Computed values

Crystal & Symmetry & System & Method & Remark & Result & experiment \\
\hline
Bi2Sb2SeTe5 & - & two-dimensional structure & DFT-r2SCAN & - & calculated largest spacing between adjacent energy levels near the Fermi level 0.906 eV; calculated E_LUMO − E_HOMO 0.906 eV & - \\
magnesium zinc telluride (MgZn3Te4) & I-42m & neutral Zn self-interstitial, cell size N_atoms = 32 & HSE06@PBE & doubtful & calculated largest spacing between adjacent energy levels near the Fermi level 0.715 eV & undoped MgZn3Te4 (alloy, F-43m): band gap = 2.4 eV (UV-vis-NIR transmittance) \\
w-aluminum nitride & - & - & DFT-PBEsol & - & calculated largest spacing between adjacent energy levels near the Fermi level 4.063 eV; calculated E_LUMO − E_HOMO 4.063 eV & band gap = 6.28 eV (hexagonal, 0 K) \\
FePI & Pmn21 & - & optB86b-vdW & - & calculated largest spacing between adjacent energy levels near the Fermi level 0.368 eV; calculated E_LUMO − E_HOMO 0.368 eV & - \\
GeSi9 & Cm & - & GFN1-xTB (tight binding) & - & calculated largest spacing between adjacent energy levels near the Fermi level 0.513 eV; calculated E_LUMO − E_HOMO 0.513 eV & - \\
gallium aluminum arsenide (GaAl4As5) & Imm2 & - & HSE03 & - & calculated largest spacing between adjacent energy levels near the Fermi level 1.944 eV; calculated E_LUMO − E_HOMO 1.944 eV & - \\
La2SbF2Cl & P4mm & - & DFT-HSE06 & - & calculated largest spacing between adjacent energy levels near the Fermi level 0.602 eV; calculated E_LUMO − E_HOMO 0.602 eV & - \\
cristobalite-like boron phosphate & - & - & DFT-r2SCAN & - & calculated largest spacing between adjacent energy levels near the Fermi level 8.276 eV; calculated E_LUMO − E_HOMO 8.276 eV & - \\